Calculated properties

Li6MoN4 (#137) was studied in HSE06, where its calculated Eg^dir equals 3.90 eV and its calculated Eg^SOC equals 3.86 eV.
Mg2Si5N8 (#9) was studied in HSE06, where its calculated Eg^dir equals 4.80 eV.
Within HSE06, NdZnAsO (#129) (remark: 4f levels left out) is found to have a calculated Eg^dir of 1.60 eV. In the lab, it shows a band gap of 1.9 eV (optical).
Within HSE06, LiAl2Te3I (#28) is found to have a calculated Eg^dir of 2.45 eV.
Within HSE06, Ca3Mo2O7 (Cmc21) is found to have a calculated Eg^dir of 1.64 eV.
Within HSE06, Na2Mo3Te3O16 (C2) is found to have a calculated Eg^dir of 3.80 eV and a calculated Eg^SOC of 3.68 eV. In the lab, it shows a band gap of 2.95 eV.
Within HSE06, CaAl2As2O7 (R32) is found to have a calculated Eg^dir of 5.66 eV and a calculated Eg^SOC of 5.53 eV.
Within r2SCAN+U, BaFe2O4 (#36) is found to have a calculated Eg^dir of 3.57 eV.
Li2ZnSiTe4 (I-4) was studied in HSE06, where its calculated Eg^dir equals 2.64 eV.
Within HSE06, Zn4MnTe4Se (#82) is found to have a calculated Eg^dir of 2.05 eV.
Within HSE06, NaBiTi2O6 (#146) is found to have a calculated Eg^dir of 4.14 eV. Experiment gives Bi0.5Na0.5TiO3 (rhombohedral perovskite, R3c) a band gap of 3.07 eV (powder, UV-vis absorption).
Ag3SbO4 (#91) was studied in HSE06, where its calculated Eg^dir equals 1.45 eV.